First-principles data

Crystal  Symmetry  Case  Method  Result  experimental value
C4H5IN2O  #2  -4.5% (010) biaxial strain  N12  calculated smallest direct gap 3.655 eV  -
potassium gallium sulfide (KGaS2)  #5  -  r2SCAN0  calculated smallest direct gap 5.141 eV  -
Cd3 Hg2 S3 Se2  #44  -  hybrid DFT (HSE06)  calculated smallest direct gap 1.080 eV  -
Fe4 S1 Sb4 Se3  #1  -  MS2  calculated smallest direct gap 0.931 eV  -
C2 N4 O4 Se3  #15  in the C2N4O4S3 lattice  HSE06+D3(BJ)  calculated smallest direct gap 1.770 eV  -
RbLiAg2Se2  C2/m  -  HISS+SOC  calculated smallest direct gap 3.460 eV; hole mass (harmonic mean over directions) 0.798 m_e  -
chalcopyrite AgInS2  #122  +0.75% (001) biaxial strain  PBE0-1/3  calculated smallest direct gap 2.781 eV  unstrained AgInS2 (I-42d): band gap = 1.87 eV (300 K)
Ga2B6N5P3  P3m1  -  hybrid DFT (HSE06)  calculated smallest direct gap 1.333 eV  -
Ge1 Se2 Sn1  #31  +1% axial strain in the [100] direction  rev-vdW-DF2  calculated smallest direct gap 0.755 eV  -
As2 Bi1 Ca4 Cd2 Sb1  #8  -  PBE0  calculated smallest direct gap 1.614 eV  -
intermetallic LiTiIrSn  #216  -  DD-r2SCANH  calculated smallest direct gap 2.016 eV  -
Ga2 Mg1 S1 Se3  #1  -  hybrid DFT (HSE06)  calculated smallest direct gap 3.088 eV  -
O4 Pb2 Si1  #62  under 2.5 GPa  DD-RSH-CAM  calculated smallest direct gap 5.067 eV  -
O5 Se1 Sn1  #15  under 6 GPa  hybrid DFT (HSE06)  calculated smallest direct gap 3.894 eV; median energy of the optical transitions 11.21 eV  -
C7H3F2N  #11  under 4 GPa  GW (G0W0 from PBE)  calculated smallest direct gap 5.327 eV  -
cadmium calcium oxide (Cd3CaO4)  #65  -  TASK  calculated smallest direct gap 1.470 eV  -